Simulation summary

Compound, Symmetry, System, Functional, Remark, Result, measured
NbLi₃S₃Te, R3m, "(0001) biaxial strain, ε = -1%", PET-OMat-S (machine-learned potential), -, volume 29.5 Å³/atom, -
AlInP₂, I4̄2d, "(001) biaxial strain, ε = +3%", rVV10, -, lowest optical phonon at the zone centre (negative if imaginary) 82.67 cm⁻¹, -
Al₂GaPAs₂, I4̄m2, -, r2SCAN, doubtful: two programs disagree under PBEsol, lowest optical phonon at the zone centre (negative if imaginary) 93.85 cm⁻¹, -
33R-silicon carbide, R3m, "(0001) biaxial strain, ε = +1.5%", PET-OMat-S (machine-learned potential), -, volume 10.8 Å³/atom, unstrained SiC (P3m1): volume 10.34 Å³/atom (diffraction)
In3AlAs4, R3m, "+2.4% uniaxial strain along [11-20], other dimensions held", PET-OMat-S+D3(BJ) (machine-learned potential), -, "energy relative to the unstrained cell 4.606 meV/atom; uniaxial stress, positive in tension 2.261 GPa", -
Ni2In, Fd-3m, -, PBEsol, without LO-TO splitting, top optical phonon 333 cm-1, -
CuRuTi₂, Fm3̄m, -, vdW-DF2, without LO-TO splitting, top optical phonon 222 cm-1, -
GeSi₇C₈, R3m, -, PET-OMat-S+D3(BJ) (machine-learned potential), -, energy of formation -0.22 eV/atom, -
Cd₂GeSe₄, I4̄2m, "(001) biaxial strain, ε = +1.6%", r2SCAN, -, volume 29.0 Å³/atom, -
SnHfTe₄, C2/m, -, rev-vdW-DF2, without LO-TO splitting, top optical phonon 166 cm-1, -
Ca₂KRbAs₂, P4mm, -, WC, -, hole mass (harmonic mean over directions) 0.969 m_e, -
Cu₂LiSi, Fm3̄m, at a pressure of 15 GPa, PET-OMAD-S (machine-learned potential), -, volume 10.3 Å³/atom, Cu2LiSi (Fm-3m) at ambient pressure: volume 12.04 Å³/atom (diffraction)
Al₅ScN₆, P31m, -, PBEsol, -, calculated band gap 3.81 eV, -
CdHgZn4Se2Te4, P2, -, r2SCAN, -, density 6.646 g/cm³; mean distance to the nearest neighbour 2.628 Å; lattice constant a 4.390 Å; lattice constant b 9.745 Å; lattice constant c 7.265 Å; β of the conventional cell 92.44 °, -
CdSiN₂, I4̄2d, -, PET-OMAD-S (machine-learned potential), -, shear modulus (Hill average) 82.79 GPa; Young's modulus (Hill average) 215.4 GPa; elastic constant C11 271.4 GPa; elastic constant C12 138.6 GPa; elastic constant C13 149.1 GPa; elastic constant C33 215.7 GPa, -
CuAuK₂S₂, C2/m, -, PBEsol, -, lowest optical phonon at the zone centre (negative if imaginary) 36.45 cm⁻¹; mean electronic relative permittivity 5.357; long-wavelength refractive index (mean over directions) 2.314, -